Computed values

Si substituting for In (site 1 of 2) in In2GaAlP4 (Cm) (under -2% of biaxial strain in the (001) plane (on the ordered crystal's own axes), 25% Si) was studied in GGA-PBEsol, where its cell parameter a equals 13.00 angstrom, its lattice parameter b equals 3.918 angstrom, its cell parameter along the c axis equals 6.953 angstrom, its mean distance between the dopant and its 4 nearest neighbours equals 2.320 angstrom and its relative change in mean atomic volume equals -1.623 %.

Within r²SCAN, C2Hf4N3Ti (Cm) is found to have a cell parameter a of 5.558 angstrom, a lattice parameter b of 3.209 angstrom and a cell parameter along the c axis of 13.11 angstrom.

Within r²SCAN, ordered CdTe0.5Se0.5 (P-4m2) is found to have a cell parameter a of 4.494 angstrom and a cell parameter along the c axis of 6.326 angstrom.

Within GGA-PBEsol, Al2As5GaIn2 (Cm) is found to have a cell parameter a of 13.69 angstrom, a lattice parameter b of 4.130 angstrom, a cell parameter along the c axis of 10.10 angstrom, a crystal density of 4.865 g/cm3, a mean nearest-neighbour distance of 2.489 angstrom and a β (conventional cell) of 119.5 degrees.

Within GGA-PBE, Al substituting for Si (site 4 of 4) in SnSi4C5 (R3m) (1 in 16) is found to have a cell parameter a of 3.192 angstrom, a cell parameter along the c axis of 39.60 angstrom, a mean distance between the dopant and its 4 nearest neighbours of 2.003 angstrom and a relative change in mean atomic volume of 0.368 %.

InGaNAs (P3m1) was studied in r²SCAN, where its cell parameter a equals 3.767 angstrom and its cell parameter along the c axis equals 6.180 angstrom.

CdZnSeTe (R3m) was studied in r²SCAN, where its cell parameter a equals 4.333 angstrom, its cell parameter along the c axis equals 21.18 angstrom, its crystal density equals 5.560 g/cm3, its mean nearest-neighbour distance equals 2.553 angstrom and its minimum nearest-neighbour distance equals 2.451 angstrom.

The P_C defect in CHfN2Zr2 (P3m1) (P doping level: 25%) was studied in GGA-PBEsol, where its cell parameter a equals 3.277 angstrom, its cell parameter along the c axis equals 7.989 angstrom, its mean distance between the dopant and its 6 nearest neighbours equals 2.438 angstrom and its relative change in mean atomic volume equals 3.478 %.

Within r²SCAN, PdNiSi (P-62m) is found to have a cell parameter a of 6.079 angstrom, a cell parameter along the c axis of 3.503 angstrom, a crystal density of 8.585 g/cm3, a mean nearest-neighbour distance of 2.356 angstrom and an average distance from Pd to its 11 nearest neighbors of 2.651 angstrom.

Within GGA-PBEsol, a (110)-oriented film of AlGeLa (≈8-Å-thick layer) is found to have a cell parameter a of 6.099 angstrom, a lattice parameter b of 14.78 angstrom, a mean nearest-neighbour distance of 2.688 angstrom and a thickness between the outermost atoms of 5.990 angstrom.

Experiment gives Ge (P63/mmc) a = 3.986, c = 6.577 Å (nanostructure, synchrotron X-ray diffraction). Experiment gives Ge (diamond, Fd-3m) a density of 5.3 g/cm³ (300 K). hexagonal-diamond Ge (P63/mmc) was studied in r²SCAN, where its cell parameter a equals 3.996 angstrom, its cell parameter along the c axis equals 6.601 angstrom, its crystal density equals 5.286 g/cm3, its mean nearest-neighbour distance equals 2.452 angstrom and its average distance from Ge to its 4 nearest neighbors equals 2.456 angstrom.

Within GGA-PBEsol, Cd substituting for Na (4-fold site) in Na3CuO2 (C2/c) (1 in 12) is found to have a cell parameter a of 7.950 angstrom, a lattice parameter b of 10.60 angstrom, a cell parameter along the c axis of 5.279 angstrom, a mean distance between the dopant and its 4 nearest neighbours of 2.358 angstrom and a relative change in mean atomic volume of 2.146 %.

Al6O (R-3m) was studied in r²SCAN, where its cell parameter a equals 7.373 angstrom and its cell parameter along the c axis equals 19.14 angstrom.

Within PBE+D3(BJ), the Pb_Bi defect (site 2 of 3) in nevskite (BiSe) (1 out of 18) is found to have a cell parameter a of 4.187 angstrom, a cell parameter along the c axis of 22.87 angstrom, a mean distance between the dopant and its 6 nearest neighbours of 3.041 angstrom and a relative change in mean atomic volume of -0.266 %.

Measurements on ZnSe (F-43m) find a = 5.667 Å (cubic). Within GGA-PBEsol, zinc-blende ZnSe (F-43m) is found to have a cell parameter a of 5.630 angstrom.

In the lab, Li2O (Fm-3m) shows a = 4.611 Å (anti-fluorite, 298 K). Li2O (Fm-3m) was studied in GGA-PBEsol, where its cell parameter a equals 4.585 angstrom.

Within GGA-PBEsol, chalcopyrite In0.5Ga0.5P (I-42d) is found to have a cell parameter a of 5.671 angstrom and a cell parameter along the c axis of 11.22 angstrom.

Experiment gives Sb2Se3 (Pnma) a = 11.77, b = 3.962, c = 11.62 Å (diffraction, on the paper's own axes). Within rev-vdW-DF2, orthorhombic Sb2Se3 (Pnma) is found to have a cell parameter a of 11.90 angstrom, a lattice parameter b of 4.020 angstrom and a cell parameter along the c axis of 11.45 angstrom.

As measured, AgLi (Pm-3m) has a = 3.17 Å (β, CsCl type, 298 K) and a density of 5.99 g/cm³ (CsCl type). Within GGA-PBE, beta-AgLi (Pm-3m) is found to have a cell parameter a of 3.174 angstrom, a crystal density of 5.962 g/cm3, a mean nearest-neighbour distance of 2.749 angstrom and a minimum nearest-neighbour distance of 2.749 angstrom.

Within GGA-PBE, Hf2NP (R-3m) is found to have a cell parameter a of 3.408 angstrom and a cell parameter along the c axis of 17.54 angstrom.

The In_Sn defect in GeO8Si2Sn (Pmmm) (1 out of 4) was studied in GGA-PBE, where its cell parameter a equals 2.881 angstrom, its lattice parameter b equals 6.320 angstrom, its cell parameter along the c axis equals 6.404 angstrom, its mean distance between the dopant and its 6 nearest neighbours equals 2.067 angstrom and its relative change in mean atomic volume equals 0.686 %.

Within GGA-PBEsol, CTaW (P3m1) is found to have a cell parameter a of 3.073 angstrom, a cell parameter along the c axis of 4.741 angstrom, a crystal density of 16.14 g/cm3, a mean nearest-neighbour distance of 2.133 angstrom and a minimum nearest-neighbour distance of 2.118 angstrom.

The Li_Sn defect in F2Sn (P41212) (1 out of 8) was studied in GGA-PBE, where its cell parameter a equals 5.183 angstrom, its cell parameter along the c axis equals 8.091 angstrom, its mean distance between the dopant and its 4 nearest neighbours equals 2.020 angstrom and its relative change in mean atomic volume equals -6.766 %.

Within r²SCAN, the Pb_Ga defect (site 1 of 3) in BGaN2 (P3m1) (1 out of 12) is found to have a cell parameter a of 2.901 angstrom, a cell parameter along the c axis of 14.60 angstrom, a mean distance between the dopant and its 4 nearest neighbours of 2.156 angstrom and a relative change in mean atomic volume of 2.660 %.